Within PET-MAD-S 1.6 (machine-learned potential), MgSiAs2 (R-3m) (remark: without LO-TO splitting) is found to have a highest Γ-point phonon frequency of 317 cm⁻¹. Within MACE-MPA-0+D3(BJ) (machine-learned potential), SnSi5C6 (P3m1) (+2.4% strain along [0001], no Poisson relaxation) is found to have a strain energy per atom of 8.999 meV per atom and a stress along the uniaxial loading direction (positive for tension) of 10.45 GPa. Within DFT-PBE, cubic Laves phase LaNi2 (ε_biax = +1.5% in the (111) plane, all other strains zero) is found to have a minimum optical phonon frequency ω_min at the Γ point (imaginary modes negative) of 89.83 cm⁻¹. CsTe2O6 (R-3m) was studied in PET-MAD-S 1.6 (machine-learned potential) (remark: doubtful), where its cell volume per atom equals 15.9 Å3/atom. Experiment gives it a volume of 15.51 Å³/atom (110 K, diffraction).